DFT results

With rev-vdW-DF2, we obtain for TaSSe (P6_3mc) (at 1 GPa) an atomic volume of 20 A^3/atom.
Calculations on WGeSi (Cm) (-1.5% strain applied along the [010] axis) with SevenNet-l3i5 (machine-learned potential) yield an atomic volume of 15 A^3/atom.
With SevenNet-0 (machine-learned potential), we obtain for Cd2HfSnO6 (I4/m) an atomic volume of 13 A^3/atom.
Calculations on alpha-caesium lead triiodide (at 4 GPa) with r2SCAN+rVV10 yield an atomic volume of 43 A^3/atom. Experimentally, CsPbI3 (Pnma) at ambient pressure has a volume of 44.51 Å³/atom (295 K, diffraction).
Calculations on beta-tridymite silicon(IV) oxide (-2% strain applied along the [1-100] axis) with non-SCC DFTB (tight binding) yield an atomic volume of 16 A^3/atom. As measured, unstrained SiO2 (P63/mmc) has a volume of 15.23 Å³/atom (diffraction).
With PBE, we obtain for Na4LiBr5 (I4/mmm) (-0.5% uniaxial strain along [001]) an atomic volume of 26 A^3/atom.
With MS2, we obtain for Ba2SnTiO6 (P4/mmm) (at 4 GPa) an atomic volume of 13 A^3/atom.
With PBEsol, we obtain for Cu2GaScO4 (P-3m1) an atomic volume of 12 A^3/atom.
With PBEsol, we obtain for Co5Ge2Si3 (P4/mmm) (+2.25% biaxial strain in the (001) plane) an atomic volume of 11 A^3/atom.
With PBEsol, we obtain for InGaCuO4 (R3m) (+2% strain applied along the [0001] axis) an atomic volume of 12 A^3/atom.
Calculations on CuZr (Pm-3m) (+1.5% (111) biaxial strain) with EAM (force field) yield an atomic volume of 17 A^3/atom.
With PBEsol, we obtain for RhAuPb4 (I422) (-1.6% strain applied along the [110] axis) an atomic volume of 23 A^3/atom.
With r2SCAN, we obtain for GeC5Si2 (Cm) an atomic volume of 9 A^3/atom.
Calculations on CaMgOS (P2_1/m) (Pm ordering, 50% unlike pairs) with PBEsol yield an atomic volume of 15 A^3/atom.
Calculations on alpha-Zr (P63/mmc) with r2SCAN yield an atomic volume of 23 A^3/atom. In experiments on it, the volume is 23.28 Å³/atom (diffraction).
Calculations on CdAuAlO4 (R3m) with SevenNet-l3i5 (machine-learned potential) yield an atomic volume of 13 A^3/atom.
With LDA, we obtain for simple cubic elemental bismuth an atomic volume of 33 A^3/atom. As measured, Bi (R-3m) has a volume of 35.39 Å³/atom (diffraction).
With SevenNet-0 (machine-learned potential), we obtain for ordered Y2Hf0.5Zr0.5O5 (Amm2) (+2.25% (100) biaxial strain) an atomic volume of 16 A^3/atom.
Calculations on Co3Ru2PtSi3 (Amm2) with PET-OMat-S (machine-learned potential) yield an atomic volume of 13 A^3/atom.
Calculations on TaWC2 (C2/m) with r2SCAN yield an atomic volume of 11 A^3/atom.
With PET-OMAD-S (machine-learned potential), we obtain for TaVO5 (Pm) an atomic volume of 12 A^3/atom. In experiments on TaVO5 (Pnma), the volume is 16.19 Å³/atom (diffraction).
Calculations on Co (Im-3m) with r2SCAN yield an atomic volume of 11 A^3/atom. In the lab, Co (Fm-3m) shows a volume of 11.13 Å³/atom (diffraction).
Calculations on ordered NaCrP0.25As0.75 (Pmm2) with PBEsol yield an atomic volume of 18 A^3/atom.
Calculations on ordered Zn0.5Hg0.5S0.5Se0.5 (R3m) with MACE-MPA-0 (machine-learned potential) yield an atomic volume of 25 A^3/atom.